Computed values

| compound | space group | functional | volume of the MLFF-optimized structure without DFT optimization [Å^3/atom] | formation energy from a machine-learning potential on its own relaxed structure without DFT relaxation [eV per atom] | ΔE_MLIP vs. competing phases (MLIP-relaxed, not DFT-relaxed) [meV per atom] | observed |
|---|---|---|---|---|---|---|
| Li2TiB2O6 | #148 | a learned potential, on a structure that the potential relaxed and DFT didn't | 8.76 | -2.809 | 49 | - |
| W3Os4BeB2 | P4/mbm | a learned potential, on a structure that the potential relaxed and DFT didn't | 12.18 | -0.096 | 111 | - |
| MgCuSi | #189 | a learned potential, on a structure that the potential relaxed and DFT didn't | 15.16 | -0.078 | 98 | - |
| Li2Si4O9 | R-3 | a learned potential, on a structure that the potential relaxed and DFT didn't | 13.72 | -3.025 | 40 | - |
| ordered Ga0.5Al0.5Te | #108 | a learned potential, on a structure that the potential relaxed and DFT didn't | 27.57 | -0.423 | 51 | - |
| K2LiB3F12 | #198 | a learned potential, on a structure that the potential relaxed and DFT didn't | 15.00 | -3.219 | 43 | - |
| B2O3 | #11 | a learned potential, on a structure that the potential relaxed and DFT didn't | 12.91 | -2.645 | 42 | B2O3 (P3121): volume = 9.05 Å³/atom (diffraction); B2O3 (phase not stated): formation enthalpy = -1271.9 kJ/mol (single crystal, 298.15 K, fluorine combustion calorimetry) |
| Hf7O10F8 | #7 | a learned potential, on a structure that the potential relaxed and DFT didn't | 12.36 | -3.914 | 50 | - |
| Hf5O7F6 | Pmma | a learned potential, on a structure that the potential relaxed and DFT didn't | 13.52 | -3.911 | 55 | - |
| Zr3ZnAl | Cmmm | a learned potential, on a structure that the potential relaxed and DFT didn't | 19.55 | -0.298 | 51 | - |
| CsPtTl | #129 | a learned potential, on a structure that the potential relaxed and DFT didn't | 35.61 | -0.064 | 75 | - |
| Li3Al2Nb3O12 | #7 | a learned potential, on a structure that the potential relaxed and DFT didn't | 9.87 | -2.909 | 65 | - |
| Li4CuBeSi2 | #187 | a learned potential, on a structure that the potential relaxed and DFT didn't | 14.27 | -0.204 | 31 | - |
| LiMgGa2 | #225 | a learned potential, on a structure that the potential relaxed and DFT didn't | 17.50 | -0.180 | 61 | - |
| LaMgGeB3 | #123 | a learned potential, on a structure that the potential relaxed and DFT didn't | 14.82 | -0.540 | 53 | - |
| KB2F7 | #19 | a learned potential, on a structure that the potential relaxed and DFT didn't | 13.56 | -3.175 | 7 | - |